DFT results

According to r2SCAN, Sc3NiRu2 (space group Cmmm) has a Vzz(Ni) of 2.73 ×10²¹ V/m², a ηQ(Ni) of 0.01, a magnitude of CQ(Ni) of 10.7 MHz, a highest NQR transition frequency for Ni of 5.36 MHz, a Vzz(Ru) of -2.09 ×10²¹ V/m² and a ηQ(Ru) of 0.47. According to r²SCAN+rVV10 shifted to the HSE06 gap, C2H9N4O5P (space group P-1) has a refractive index (589 nm, 47° from c) of 1.46, a n(589 nm) at 27° from the a axis of 1.64 and a RI at 589 nm (vibration direction 26° from b) of 1.66. According to r2SCAN, Tb3CuSiSe7 (space group P6_3) has an n-type DOS effective mass of 1.1 m₀, a Nc at 300 K of 2.8e+19 per cm³, an energy of the next conduction band above the lowest one of 0.46 eV, a hole effective mass mh* of 1.0 m₀, a DOS effective mass m*_DOS (holes) of 1.9 m₀ and a NV (300 K) of 6.5e+19 per cm³. According to r2SCAN, Sr2Pd6Sb3 (space group P-62m) has a reflectance at a wavelength of 450 nm of 56 %, a reflectance at a wavelength of 550 nm of 55 %, a reflectance at a wavelength of 633 nm of 53 % and a reflectance at a wavelength of 650 nm of 52 %. At the HSE06 level, C9H6OS (space group Pc) shows a theoretical energy gap of 3.5 eV. According to r²SCAN shifted to the HSE06 gap, SrAg2F11 (space group I4/mcm) has a theoretical absorption onset energy minus bandgap of 0.02 eV, a photon energy at which the direct absorption coefficient reaches 10 μm⁻¹ of 1.86 eV and an ideal solar conversion efficiency of a 0.5 micron thick PV cell without phonon-assisted absorption of 25.6 %. At the r2SCAN level, Ta3CAs (space group Cmcm) shows a DOS at EF of 0.39 per eV per atom. According to HSE06, PdTe2 (space group Pa-3) has a theoretical energy gap of 0.0 eV. As measured, PdTe2 (P-3m1) has a band gap of 0 eV (a metal, no gap). At the r²SCAN+U+rVV10 shifted to the HSE06 gap level, TlCo2CrCl8 (space group R-3) shows an ordinary refractive index at 589 nm of 2.05 and a refractive index along the c axis at 589 nm of 2.06. According to HSE06, AmMg2H6 (space group P4/mmm) has a theoretical smallest valence-to-conduction band separation at the same k-point of 0.20 eV. At the r2SCAN level, AuPb3 (space group I-42m) shows a theoretical band gap including spin-orbit coupling of 0.00 eV. Measurements on it find a band gap of 0 eV (a metal, no gap). According to r2SCAN, cubic perovskite BaRuO3 (space group Pm-3m) has a magnetic ordering (Curie) temperature of 462 K, a T_ord (mean field) of 750 K, a Curie-Weiss temperature θCW of 750 K and a bandwidth of spin-wave excitations of 519 meV. When it is measured, the Curie temperature is 60 K (cubic perovskite, synthesised at 18 GPa). At the r2SCAN level, SrGa2AlGe (space group Imm2) shows a small-sphere absorption in water over the 400–700 nm range of 11 μm²/μm³ and a small-sphere absorption in water over the 700–1350 nm range of 3.6 μm²/μm³. At the r2SCAN level, V3GeC (space group Cmcm) shows a bare Drude plasma energy of 3.10 eV, a smallest eigenvalue of the unscreened plasma frequency tensor of 2.41 eV, a first (lowest) plasmon energy of 20.98 eV, a plasmonic quality factor −ε1/ε2 at 633 nm of 0.10, a solar absorptance of an opaque sample of 42 % and a luminous transmittance T_lum for a 10 nm thin film of 25 %. At the r2SCAN level, Cr2Pt9Au (space group P4/mmm) shows a DOS at EF of 1.20 per eV per atom. According to r²SCAN + SOC, Pd6PtAg (space group Fm-3m) has an orbital moment μL of Pd for spins parallel to the a axis of 0.036 μ_B and an orbital moment μL of Pt for spins parallel to the a axis of 0.155 μ_B. At the r2SCAN level, Sc2Au2Ga (space group P4/mbm) shows a cell volume per atom of 19 Å³ per atom. According to r2SCAN, BaLaMgRuO6 (space group I-4) has an average Bader volume per Ba atom of 20.1 Å³, an average Bader volume per La atom of 18.3 Å³, an average Bader volume per Mg atom of 4.5 Å³, an average Bader volume per Ru atom of 9.5 Å³ and an average Bader volume per O atom of 12.4 Å³. According to r2SCAN, dolerophanite (Cu2O(SO4)) has a formation energy of -1.1 eV/atom. When Cu2O(SO4) (C2/m) is measured, the formation enthalpy is -223.8 kcal/mol (single crystal, 298 K). According to r²SCAN+U, ZnTiV(PO4)3 (space group Cc) has a magnitude of CQ(Ti) of 2.91 MHz, a highest NQR transition frequency for Ti of 0.602 MHz, a Vzz(V) of -6.91 ×10²¹ V/m², a ηQ(V) of 0.97, a magnitude of CQ(V) of 8.69 MHz and a highest NQR transition frequency for V of 1.67 MHz. At the r²SCAN shifted to the HSE06 gap level, Li2LaAlH8 (space group P-1) shows a static refractive index n(0) of 2.14, an electronic dielectric constant of 4.56, a refractive index at 589 nm of 2.25, an optical anisotropy Δn in the long-wavelength limit of 0.123, a 589 nm birefringence of 0.151 and a νd of 13. According to r²SCAN shifted to the HSE06 gap, Am(OH)3 (space group P63/m) has an ordinary refractive index at 589 nm of 1.79 and a refractive index along the c axis at 589 nm of 1.93. According to HSE06, Cr2MoSiO6 (space group P1) has a theoretical energy gap of 2.2 eV. At the r2SCAN level, Nb4SnC2Te (space group P-6m2) shows an occupation n_2p per C atom of 3.2, an EF-referenced center of mass of the occupied C 2p partial DOS of -4.66 eV, an occupation n_5s per Te atom of 1.7, an EF-referenced center of mass of the occupied Te 5s partial DOS of -12.92 eV, an occupation n_5p per Te atom of 4.2 and an EF-referenced center of mass of the occupied Te 5p partial DOS of -4.69 eV.